A15 Ti3Ir [Pm-3n]
functional: GGA-PBEsol
volume: 15.2 Å³/atom
lab value: volume = 15.64 Å³/atom (diffraction)

Al2WV3C2 [P3m1, #156]
functional: optB86b-vdW
density of states within about 0.4 eV of the Fermi level: 0.578 states/eV per atom

GST124 [R3m, #160], vanadium substituting for Ge, site fraction 1/4
functional: rVV10
net spin moment of the cell: 2.995 μB
largest spin moment on one atom: 2.491 μB

AlGaInScAs4 [Pm, #6]
functional: GW (G₀W₀@PBE)
computed band gap: 1.25 eV

Ga2Nb3Ta3N2 [Cm, #8]
functional: r2SCAN+SOC
remark: doubtful: it includes the strain energy of another functional's geometry
formation energy: -0.77 eV/atom

Ir3Se2Te4 [C2/m]
functional: r²SCAN
lattice constant a: 19.58 Å
lattice constant b: 3.942 Å
lattice constant c: 5.276 Å
density: 10.16 g/cm³
mean distance to the nearest neighbour: 2.578 Å
β of the conventional cell: 92.36 °

Zn2Mo3N [P4_132, #213]
functional: SevenNet-0+D3(BJ) (machine-learned potential)
lowest optical phonon at the zone centre (negative if imaginary): 90.72 cm⁻¹

CdMgSe2 [P-4m2, #115], As substituting for Se (As_{Se}), site fraction 1/16
functional: GGA-PBEsol
substitution energy: 2.56 eV

Sc4C2F3 [P-3m1, #164]
functional: HSE06+D3(BJ)
remark: doubtful: it includes the strain energy of another functional's geometry
formation energy: -2.26 eV/atom

WMo [Fd-3m], (111) surface, 10.9 Å film
functional: LDA
density of states within about 0.2 eV of the Fermi level: 0.483 states/eV per atom

AlGaIn3Sb5 [Imm2, #44]
functional: GGA-PBEsol
lowest optical phonon at the zone centre (negative if imaginary): 33.78 cm⁻¹

MgCoF4 [Cmmm], under +1% of biaxial strain in the (001) plane ({001} on the underlying tetragonal axes)
functional: PBEsol+SOC
largest spin moment on one atom: 2.682 μB
largest orbital moment on one atom, in size: 0.247 μB

CrB [Cmcm], (100) surface, 7.2 Å film
functional: GGA-PBEsol
spin polarisation near the Fermi level: -7.49 %
largest spin moment on one atom: 0.741 μB

BiSn4Au2Ni6Sb [P1, #1]
functional: GAM
remark: doubtful: it includes the strain energy of another functional's geometry
energy of mixing from Ni3AuSn2Sb and Ni3AuSn2Bi in the Cm structure: 1.156 meV/atom

ScSr2O3F [P4/nmm, #129], (100) face, 10.1 Å thick film
functional: HSE
electron affinity: 1.04 eV

Al2Cr [Cmcm, #63], neutral Cr vacancy (V_{Cr}), 48 atoms per supercell
functional: r²SCAN
density of states within about 0.4 eV of the Fermi level: 0.338 states/eV per atom
spin polarisation near the Fermi level: -2.19 %
net spin moment of the cell: 2.796 μB
largest spin moment on one atom: 2.524 μB

PtIrZr4 [P4/mcc, #124]
functional: GGA-PBEsol
volume: 19.6 Å³/atom

Sr8N4O [F-43m, #216], (001) face, 10.8 Å thick film
functional: r²SCAN
work function: 2.66 eV

MnAg8 [I4/mmm]
functional: PBEsol+DMFT
largest lasting moment of a d shell in the paramagnet: 3.827 μB
largest instantaneous moment of a d shell: 3.892 μB

Pt3Ir3Ti2 [Pmmm, #47], neutral Ir on the Pt site (Ir_{Pt}) (next to 6 Ir, 2 Pt and 4 Ti), 32 atoms per supercell
functional: HSE
density of states within about 0.4 eV of the Fermi level: 0.334 states/eV per atom

Sn9La2Mg [P4/mmm, #123], neutral Sn vacancy (V_{Sn}) (site 2 of 4), 24 atoms per supercell
functional: HSE
density of states within about 0.4 eV of the Fermi level: 0.458 states/eV per atom

CaY3Bi4 [P2/c], (010) surface, 8.8 Å film
functional: vdW-DF3-opt2
remark: doubtful: it includes the strain energy of another functional's geometry
surface energy: 0.85 J/m2

A15 PtNb3
functional: r²SCAN
remark: doubtful
density of states within about 0.4 eV of the Fermi level: 1.068 states/eV per atom

Hf3Ge2 [P4/mbm, #127], Mg substituting for Hf (Mg_{Hf}) (4-fold site), site fraction 1/18
functional: HSE
substitution energy: 1.01 eV

Cu4LuY3C4 [I-42m, #121]
functional: r2SCAN+SOC
volume: 15.5 Å³/atom

calcium peroxide, thin (001)-oriented layer, approx. thickness 14 Å, Mg instead of the outermost Ca
functional: HSE
ionization potential: 6.15 eV

Al3InAg12 [P4/mmm, #123], neutral interstitial N atom (N_{i}), 32-atom supercell, referenced to the pure elements
functional: SG4
remark: doubtful: it includes the strain energy of another functional's geometry
formation energy: 1.09 eV

Pd2Co2Ni2Ge3 [Amm2]
functional: r²SCAN
remark: doubtful
lattice constant b: 10.58 Å
lattice constant c: 6.227 Å

Co7Rh3 [Amm2, #38]
functional: GGA-PBEsol
lattice constant a: 4.076 Å
lattice constant b: 12.80 Å
lattice constant c: 4.418 Å
density: 10.39 g/cm³
mean distance to the nearest neighbour: 2.490 Å
shortest distance between two atoms: 2.466 Å

Cs2Te3 [Immm]
functional: PET-MAD-S 1.6 (machine-learned potential)
bulk modulus: 16 GPa

KNaTa2O6 [Fm-3m], Cs substituting for K, 1 in 4
functional: HSE
remark: doubtful: it includes the strain energy of another functional's geometry
substitution energy: 1.81 eV

Ga4Co5Mn [P4/mmm, #123], (110) face, 6.0 Å thick film
functional: HSE
remark: doubtful: it includes the strain energy of another functional's geometry
surface energy: 1.06 J/m2